Simulation summary

CeCo2Ni2Al [Cmmm]; r2SCAN (remark: the magnetic order is undecided); max. atomic moment: 1.11 μ_B; μ0M: 0.00 T; spin polarization ratio at the Fermi energy (absolute value): 0.0 %; energy of the lowest non-ferromagnetic order relative to the ferromagnetic state: -3 meV per magnetic atom
strontium indium ruthenium oxide Sr₂InRuO₆ [P2₁/c]; r2SCAN; max. atomic moment: 1.59 μ_B; μ0M: 0.00 T; energy of the lowest non-ferromagnetic order relative to the ferromagnetic state: -15 meV per magnetic atom
europium aluminum fluoride Eu₂AlF₇ [P1̄]; PBE; max. atomic moment: 6.73 μ_B; μ0M: 1.10 T; energy of the lowest non-ferromagnetic order relative to the ferromagnetic state: 0.0 meV per magnetic atom
manganese iron germanide MnFeGe₄ [Cm]; r2SCAN; max. atomic moment: 3.25 μ_B; μ0M: 0.00 T; spin polarization ratio at the Fermi energy (absolute value): 0.0 %; energy of the lowest non-ferromagnetic order relative to the ferromagnetic state: -82.1 meV per magnetic atom
iron fluoride FeF₃ [Im3̄]; r2SCAN+U; max. atomic moment: 4.08 μ_B; μ0M: 0.00 T; energy of the lowest non-ferromagnetic order relative to the ferromagnetic state: -147.5 meV per magnetic atom [experiment: FeF3 (R-3c): saturation magnetisation = 0.004 T (300 K, weak ferromagnetic moment); FeF3 (pyrochlore, Fd-3m): ordered moment = 3.32 μB (for Fe, neutron diffraction)]
KFeSiO4 [P63]; r2SCAN+U+rVV10; max. atomic moment: 3.80 μ_B; μ0M: 0.00 T; energy of the lowest non-ferromagnetic order relative to the ferromagnetic state: -9 meV per magnetic atom
NaAgF3 [Cc]; r2SCAN; max. atomic moment: 0.51 μ_B; μ0M: 0.00 T
Pd₂P₂O₇ [P3̄1m]; r2SCAN; max. atomic moment: 1.34 μ_B; μ0M: 0.00 T; energy of the lowest non-ferromagnetic order relative to the ferromagnetic state: -45 meV per magnetic atom
lanthanum hafnium nitride La₂Hf₂N₇ [C2/m]; r2SCAN; max. atomic moment: 0.30 μ_B; μ0M: 0.00 T; energy of the lowest non-ferromagnetic order relative to the ferromagnetic state: -11.7 meV per magnetic atom
CoBr₂·2H₂O [C2/m]; r2SCAN+rVV10; max. atomic moment: 2.48 μ_B; μ0M: 0.00 T; energy of the lowest non-ferromagnetic order relative to the ferromagnetic state: -4 meV per magnetic atom
Fe₉Co₇ intermetallic [Pm3̄m]; r2SCAN; max. atomic moment: 3.04 μ_B; μ0M: 2.46 T; spin polarization ratio at the Fermi energy (absolute value): 27 %; energy of the lowest non-ferromagnetic order relative to the ferromagnetic state: 116 meV per magnetic atom
cobalt aluminum silicide Co₃Al₂Si₂ [Cmmm]; r2SCAN; max. atomic moment: 0.30 μ_B; spin polarization ratio at the Fermi energy (absolute value): 0.0 %; energy of the lowest non-ferromagnetic order relative to the ferromagnetic state: 5 meV per magnetic atom
cesium cobalt oxide CsCoO₂ [I4̄2d]; r2SCAN+rVV10; max. atomic moment: 2.53 μ_B; μ0M: 0.00 T; energy of the lowest non-ferromagnetic order relative to the ferromagnetic state: -256 meV per magnetic atom [experiment: CsCoO2 (Cmce): ordered moment = 2.628 μB (for Co, 300 K, neutron powder diffraction)]
silver nickel iron fluoride AgNiFeF₆ [P4₂/mmc]; r2SCAN+U; max. atomic moment: 4.05 μ_B; μ0M: 0.00 T; energy of the lowest non-ferromagnetic order relative to the ferromagnetic state: -111.6 meV per magnetic atom
iron cobalt hydride Fe₂CoH [Immm]; r2SCAN; max. atomic moment: 2.75 μ_B; μ0M: 2.24 T; spin polarization ratio at the Fermi energy (absolute value): 61 %; energy of the lowest non-ferromagnetic order relative to the ferromagnetic state: 167 meV per magnetic atom
potassium palladium fluoride KPdF₃ [Pnma]; r2SCAN; max. atomic moment: 1.45 μ_B; μ0M: 0.30 T
cesium potassium palladium fluoride CsKPd₂F₆ [Fm3̄m]; r2SCAN; max. atomic moment: 1.23 μ_B; μ0M: 0.00 T; energy of the lowest non-ferromagnetic order relative to the ferromagnetic state: -394 meV per magnetic atom
ScCo4Ni [F-43m]; r2SCAN; max. atomic moment: 1.83 μ_B; μ0M: 1.07 T; spin polarization ratio at the Fermi energy (absolute value): 75 %; energy of the lowest non-ferromagnetic order relative to the ferromagnetic state: 115.6 meV per magnetic atom
niobium cobalt boride NbCoB [P6̄2m]; r2SCAN; max. atomic moment: 1.21 μ_B; μ0M: 0.00 T; spin polarization ratio at the Fermi energy (absolute value): 0.0 %; energy of the lowest non-ferromagnetic order relative to the ferromagnetic state: -25 meV per magnetic atom
NiAs-type MnSe [P63/mmc]; PBE; max. atomic moment: 4.04 μ_B; μ0M: 0.00 T; energy of the lowest non-ferromagnetic order relative to the ferromagnetic state: -233 meV per magnetic atom
cobalt manganese sulfide CoMnS₂ [P3̄m1]; r2SCAN+rVV10; max. atomic moment: 4.02 μ_B; μ0M: 0.00 T; spin polarization ratio at the Fermi energy (absolute value): 0.0 %; energy of the lowest non-ferromagnetic order relative to the ferromagnetic state: -16 meV per magnetic atom
MnNiZn intermetallic [I4mm]; r2SCAN; max. atomic moment: 3.73 μ_B; μ0M: 1.32 T; spin polarization ratio at the Fermi energy (absolute value): 30 %; energy of the lowest non-ferromagnetic order relative to the ferromagnetic state: 41 meV per magnetic atom
Heusler Pd₂MnGe [Fm3̄m]; r2SCAN; max. atomic moment: 4.11 μ_B; μ0M: 0.85 T; spin polarization ratio at the Fermi energy (absolute value): 6 %; energy of the lowest non-ferromagnetic order relative to the ferromagnetic state: 19 meV per magnetic atom [experiment: saturation moment per atom = 0.8 μB]
iron telluride FeTe₂ [Pa3̄]; r2SCAN; max. atomic moment: 3.18 μ_B; μ0M: 0.00 T; spin polarization ratio at the Fermi energy (absolute value): 0.0 %; energy of the lowest non-ferromagnetic order relative to the ferromagnetic state: -66 meV per magnetic atom